| Crystal | Symmetry | System | Functional | Result | lab value |
|---|---|---|---|---|---|
| BaIrRh | Imma | - | MS-B86bl | density of states N(E) averaged over approximately EF ± 0.2 eV 1.115 states/eV per atom | - |
| NiAg5 | Cmmm | (001) biaxial strain, ε = +1.5% | PBEsol | density of states N(E) averaged over approximately EF ± 0.2 eV 0.379 states/eV per atom; energy relative to the unstrained structure 1.751 meV per atom; direction-averaged in-plane stress σip (positive for tension) 1.089 GPa | - |
| HfNi2Si2 | I4/mmm | P = 10 GPa | PBEsol | density of states N(E) averaged over approximately EF ± 0.2 eV 0.527 states/eV per atom | - |
| TaRe2MoP4 | P3m1 | - | PBEsol | density of states N(E) averaged over approximately EF ± 0.2 eV 0.529 states/eV per atom; G_Hill 105.4 GPa; isotropic Young's modulus in the Voigt–Reuss–Hill (VRH) scheme 276.6 GPa; single-crystal elastic constant C11 309.6 GPa; single-crystal elastic constant C12 186.2 GPa; single-crystal elastic constant C13 192.5 GPa | - |
| CuAl2-type iron digermanide | - | -0.8% [001] uniaxial strain | r2SCAN | density of states N(E) averaged over approximately EF ± 0.2 eV 0.391 states/eV per atom; electron spin polarization in an energy window around EF -8.44 %; largest single-site spin moment (m_max) 1.984 μB; energy relative to the unstrained structure 0.690 meV per atom; uniaxial stress (tension positive) -2.034 GPa | unstrained FeGe2 (I4/mcm): ordered moment = 1 μB (for Fe, 4.2 K, approximate) |
| Hf2ScN | P6_3/mmc | +2.4% [11-20] uniaxial strain | r2SCAN | density of states N(E) averaged over approximately EF ± 0.2 eV 0.811 states/eV per atom; energy relative to the unstrained structure 6.886 meV per atom; uniaxial stress (tension positive) 5.129 GPa | - |
| Y4O | Pm-3m | - | PBEsol | density of states N(E) averaged over approximately EF ± 0.2 eV 1.085 states/eV per atom | - |
| TaRh5 | P-62m | - | WC | density of states N(E) averaged over approximately EF ± 0.2 eV 1.229 states/eV per atom | - |
| TaNbMo6 | P4/mmm | -1% biaxial strain in the (100) plane | r2SCAN | density of states N(E) averaged over approximately EF ± 0.2 eV 0.458 states/eV per atom; energy relative to the unstrained structure 4.151 meV per atom; direction-averaged in-plane stress σip (positive for tension) -4.217 GPa | - |
| Rh3Al2In | P4/mmm | - | HSE12s | density of states N(E) averaged over approximately EF ± 0.2 eV 0.241 states/eV per atom | - |
| Ge3Si3C2 | Cm | - | BLYP | density of states N(E) averaged over approximately EF ± 0.2 eV 0.054 states/eV per atom | - |
| Ir2InGa | P4/mmm | - | r2SCAN+SOC | density of states N(E) averaged over approximately EF ± 0.2 eV 0.305 states/eV per atom; avg. Fermi velocity vF 7.224 10⁵ m/s | - |
| TiNbIn2 | P4/mmm | - | HSE06 | density of states N(E) averaged over approximately EF ± 0.2 eV 0.363 states/eV per atom; avg. Fermi velocity vF 6.145 10⁵ m/s | - |
| Sc2NiAs | Amm2 | - | HSE06 | density of states N(E) averaged over approximately EF ± 0.2 eV 0.366 states/eV per atom; avg. Fermi velocity vF 4.122 10⁵ m/s; G_Hill 68.37 GPa; isotropic Young's modulus in the Voigt–Reuss–Hill (VRH) scheme 170.1 GPa; Poisson's ratio (Hill) 0.244; vL (polycrystal) 6.195 km s⁻¹ | - |
| CrC (chromium monocarbide) | Fm-3m | (110) biaxial strain, ε = -0.8% | optB88-vdW | density of states N(E) averaged over approximately EF ± 0.2 eV 0.971 states/eV per atom; avg. Fermi velocity vF 2.532 10⁵ m/s; electron spin polarization in an energy window around EF 53.48 %; largest single-site spin moment (m_max) 1.489 μB | - |
| Sn2SiGe2 | R3m | P = 8 GPa | vdW-DF3-opt1 | density of states N(E) averaged over approximately EF ± 0.2 eV 0.119 states/eV per atom | - |
| WC-type molybdenum phosphide | - | strained +4.5% in shear between [0001] and [11-20] | LDA | density of states N(E) averaged over approximately EF ± 0.2 eV 0.380 states/eV per atom; avg. Fermi velocity vF 6.323 10⁵ m/s; orientationally averaged unscreened plasma frequency 5.581 eV; orientation-averaged ρλ product 11.07 10⁻¹⁶ Ω m²; energy relative to the unstrained structure 16.27 meV per atom; shear stress 8.312 GPa | - |
| HfZrMn4 | F-43m | - | LDA | density of states N(E) averaged over approximately EF ± 0.2 eV 1.276 states/eV per atom; electron spin polarization in an energy window around EF 23.51 %; largest single-site spin moment (m_max) 0.593 μB | - |
| Ti4N3 | I4/mmm | - | MS2 | density of states N(E) averaged over approximately EF ± 0.2 eV 0.518 states/eV per atom | - |
| rhombohedral lanthanum ferrite | - | -3% strain along [0001], no Poisson relaxation | optB86b-vdW | density of states N(E) averaged over approximately EF ± 0.2 eV 0.635 states/eV per atom; electron spin polarization in an energy window around EF -62.29 %; largest single-site spin moment (m_max) 2.805 μB | unstrained LaFeO3 (orthorhombic perovskite, Pnma): ordered moment = 4.6 μB (for Fe) |
| AlCuZn2 | P6_3/mmc | - | HSE06 | density of states N(E) averaged over approximately EF ± 0.2 eV 0.300 states/eV per atom | - |
| anti-ThCr2Si2-type Er2BiO2 | I4/mmm | - | PBEsol+SOC | density of states N(E) averaged over approximately EF ± 0.2 eV 1.901 states/eV per atom; largest single-site spin moment (m_max) 2.565 μB; largest magnitude of the atomic orbital moment μL 3.841 μB | - |
| CaCuSb | P63/mmc | - | AM05 | density of states N(E) averaged over approximately EF ± 0.2 eV 0.097 states/eV per atom | - |
| Sc2SbBi | P6_3/mmc | P = 4 GPa | PBEsol | density of states N(E) averaged over approximately EF ± 0.2 eV 0.241 states/eV per atom | - |
| PtPdIn | C2/m | +1.8% shear strain between [010] and [001] | HISS | density of states N(E) averaged over approximately EF ± 0.2 eV 0.224 states/eV per atom; energy relative to the unstrained structure 1.173 meV per atom; shear stress 1.263 GPa | - |
| Au3Ag2 | C2/m | +2.4% biaxial strain parallel to (001), zero out-of-plane strain | MGGAC | density of states N(E) averaged over approximately EF ± 0.2 eV 0.254 states/eV per atom | - |
| Si2CGe | R3m | - | r2SCAN | density of states N(E) averaged over approximately EF ± 0.2 eV 0.142 states/eV per atom | - |
| TiGe | P213 | - | HISS | density of states N(E) averaged over approximately EF ± 0.2 eV 0.637 states/eV per atom | - |
| GaB3N3As | R3m | - | r2SCAN+rVV10 | density of states N(E) averaged over approximately EF ± 0.2 eV 0.062 states/eV per atom | - |
| Ta3Sb2 | R-3m | on the lattice of Sc3Sb2 | HSE06 | density of states N(E) averaged over approximately EF ± 0.2 eV 0.403 states/eV per atom | - |
| HfTe4 | P4/mcc | - | HSEsol | density of states N(E) averaged over approximately EF ± 0.2 eV 0.114 states/eV per atom | - |
| NbNiGe | P63mc | - | r2SCAN | density of states N(E) averaged over approximately EF ± 0.2 eV 0.537 states/eV per atom; orientationally averaged unscreened plasma frequency 2.725 eV; unscreened plasma energy in the basal plane 1.369 eV; intraband plasma energy for polarisation parallel to the c axis 4.305 eV; orientation-averaged ρλ product 21.99 10⁻¹⁶ Ω m²; product of resistivity and electron mean free path in the ab plane 79.55 10⁻¹⁶ Ω m² | - |